Task: estimate the PBE result for rhombohedral Ba₂MgB₆O₁₂ (space group R3̄) (pressure: 4.5 GPa).
Answer: length of lattice vector a 7.061 angstrom, unit cell dimension c 16.30 angstrom, crystallographic density Dx 3.934 g/cm3, mean NN distance 1.520 angstrom, smallest first-neighbour distance of oxygen 1.325 angstrom and longest center-to-vertex distance in the O coordination polyhedron 1.415 angstrom
Experimentally, Ba2MgB6O12 (R-3) at ambient pressure has a = 7.094, c = 16.721 Å (single crystal, single-crystal X-ray diffraction).

Task: estimate the PBEsol result for BiGaO3 (space group R3c) (-2.25% biaxial strain in the (0001) plane).
Answer: length of lattice vector a 5.400 angstrom, unit cell dimension c 13.88 angstrom, crystallographic density Dx 9.284 g/cm3, mean NN distance 1.999 angstrom, smallest first-neighbour distance of bismuth 2.320 angstrom and longest center-to-vertex distance in the Bi coordination polyhedron 2.427 angstrom

Task: estimate the PBE result for orthorhombic HgZnSTe (space group Pmm2).
Answer: length of lattice vector a 4.230 angstrom, unit cell dimension b 4.332 angstrom, unit cell dimension c 6.108 angstrom, crystallographic density Dx 6.315 g/cm3, mean NN distance 2.539 angstrom and smallest first-neighbour distance of tellurium 2.653 angstrom

Task: estimate the PBEsol result for monoclinic InAl₃PAs₃ (space group Pm) (uniaxial strain ε = -1.6% along [001]).
Answer: length of lattice vector a 6.650 angstrom, unit cell dimension b 4.063 angstrom, unit cell dimension c 6.886 angstrom, crystallographic density Dx 4.030 g/cm3, mean NN distance 2.438 angstrom and smallest first-neighbour distance of aluminum 2.395 angstrom

Task: estimate the PBE+U result for RbMnFeF6 (space group C2/c).
Answer: length of lattice vector a 10.66 angstrom, unit cell dimension b 10.71 angstrom, unit cell dimension c 7.505 angstrom and interaxial angle β in the conventional cell 134.5 °

Task: estimate the rev-vdW-DF2 result for orthorhombic Sn₂SeTe (space group Amm2) (ε_biax = -3% in the (001) plane).
Answer: length of lattice vector a 4.312 angstrom, unit cell dimension b 4.262 angstrom, unit cell dimension c 12.16 angstrom, crystallographic density Dx 6.599 g/cm3, mean NN distance 2.868 angstrom and smallest first-neighbour distance of tellurium 2.989 angstrom

Q: What does rev-vdW-DF2 give for monoclinic SnGe₃Se₂Te₂ (space group Pm) (ε_biax = -1% in the (001) plane)?
A: The length of lattice vector a is 4.435 angstrom, the unit cell dimension b is 4.087 angstrom, the unit cell dimension c is 11.72 angstrom, the crystallographic density Dx is 5.859 g/cm3, the mean NN distance is 2.708 angstrom and the smallest first-neighbour distance of tin is 2.772 angstrom.

Q: What does r2SCAN give for trigonal lanthanum yttrium aluminum oxide (La₂YAl₃O₉) (space group P3̄m1) (uniaxial strain ε = -0.8% along [112̄0])?
A: The length of lattice vector a is 5.308 angstrom, the unit cell dimension c is 6.505 angstrom, the crystallographic density Dx is 6.221 g/cm3, the mean NN distance is 2.023 angstrom, the smallest first-neighbour distance of oxygen is 1.868 angstrom and the longest center-to-vertex distance in the O coordination polyhedron is 1.885 angstrom.

Task: estimate the PBEsol result for hexagonal MoRu intermetallic (space group P6̄m2).
Answer: length of lattice vector a 2.740 angstrom, unit cell dimension c 4.403 angstrom, crystallographic density Dx 11.43 g/cm3, mean NN distance 2.711 angstrom, smallest first-neighbour distance of molybdenum 2.711 angstrom and longest center-to-vertex distance in the Mo coordination polyhedron 2.740 angstrom

Q: What does PBE+D3(BJ) give for hexagonal vanadium tantalum selenide (VTaSe₄) (space group P6̄m2) (FM)?
A: The length of lattice vector a is 3.367 angstrom, the unit cell dimension c is 12.46 angstrom, the crystallographic density Dx is 7.436 g/cm3 and the mean NN distance is 2.542 angstrom.

Task: estimate the PBEsol result for monoclinic BaNi₂GeAs (space group C2/m) (uniaxial strain ε = -2% along [010]).
Answer: length of lattice vector a 12.34 angstrom, unit cell dimension b 4.065 angstrom, unit cell dimension c 8.284 angstrom, crystallographic density Dx 6.866 g/cm3, mean NN distance 2.531 angstrom and smallest first-neighbour distance of barium 3.362 angstrom

Q: What does PBEsol give for trigonal sodium lithium sulfide (NaLiS₂) (space group P3m1)?
A: The length of lattice vector a is 4.224 angstrom, the unit cell dimension c is 9.833 angstrom, the crystallographic density Dx is 2.056 g/cm3, the mean NN distance is 2.447 angstrom, the smallest first-neighbour distance of lithium is 2.650 angstrom and the longest center-to-vertex distance in the Li coordination polyhedron is 2.750 angstrom.

Task: estimate the PBEsol result for Hg2Zn2Se2TeS (space group P3m1).
Answer: length of lattice vector a 4.160 angstrom, unit cell dimension c 13.84 angstrom, crystallographic density Dx 6.803 g/cm3 and mean NN distance 2.492 angstrom

Q: What does LDA give for trigonal thallium titanium tin fluoride (Tl₄TiSnF₁₂) (space group P3̄m1)?
A: The length of lattice vector a is 5.824 angstrom, the unit cell dimension c is 9.245 angstrom, the crystallographic density Dx is 7.413 g/cm3 and the mean NN distance is 2.106 angstrom.

Task: estimate the PBE result for a two-dimensional structure of bismuth sulfide (Bi₂S₃).
Answer: length of lattice vector a 4.052 angstrom, mean NN distance 2.797 angstrom, out-of-plane distance between the outermost atoms 6.635 angstrom, smallest first-neighbour distance of bismuth 2.746 angstrom and longest center-to-vertex distance in the Bi coordination polyhedron 3.001 angstrom

Q: What does PBE give for rhombohedral Sn₂CSi (space group R3m) (ε_biax = -0.5% in the (0001) plane)?
A: The length of lattice vector a is 3.901 angstrom, the unit cell dimension c is 19.75 angstrom, the crystallographic density Dx is 5.311 g/cm3, the mean NN distance is 2.168 angstrom, the smallest first-neighbour distance of silicon is 1.897 angstrom and the longest center-to-vertex distance in the Si coordination polyhedron is 1.897 angstrom.